DFT results

compound & symmetry & case & experimental value & method & result \\
\hline
La$_{2}$Sb & I4/mmm, No. 139 & +0.8% isotropic strain within the (001) plane & unstrained La2Sb (I4/mmm): volume = 32.32 Å³/atom (diffraction) & DFT-PBE & volume 34.0 Å³/atom \\
rutile titanium dioxide & - & -1.5% isotropic strain within the (110) plane & - & PET-MAD-S 1.6 (machine-learned potential) & energy relative to the unstrained cell 9.174 meV/atom; mean in-plane stress, positive in tension -9.703 GPa \\
K3SbS3 & R3c & - & - & PET-OMAD-S (machine-learned potential) & bulk modulus 16 GPa \\
TiSi$_{3}$O$_{8}$ & C2/m, No. 12 & - & - & MACE-MPA-0 (machine-learned potential) & volume 8.6 Å³/atom \\
Fe$_{4}$Co$_{3}$Pt & P4/mmm, No. 123 & -1% isotropic strain within the (100) plane & - & DFT-PBE & density of states within about 0.2 eV of the Fermi level 0.962 states/eV per atom; spin polarisation near the Fermi level -69.03 %; largest spin moment on one atom 2.821 μB; energy relative to the unstrained cell 0.741 meV/atom; mean in-plane stress, positive in tension -0.994 GPa \\
BaFe$_{2}$GeO$_{6}$ & Cc, No. 9 & - & - & PBE+U & magnetic moment 0.00 μB/atom \\
CoNi$_{2}$TeO$_{6}$ & R3, No. 146 & - & - & DFT-PBE & lattice constant a 5.164 Å; lattice constant c 13.97 Å; density 6.174 g/cm³; mean distance to the nearest neighbour 2.013 Å; longest distance from Te to its first shell of neighbours 2.024 Å \\
Co$_{3}$Ni$_{5}$Si$_{8}$ & Pm, No. 6 & +2% [001] uniaxial strain, lateral dimensions fixed & - & DFT-PBE & mean distance to the nearest neighbour 2.295 Å; shortest distance from Co to its first shell of neighbours 2.267 Å; longest distance from Co to its first shell of neighbours 2.790 Å \\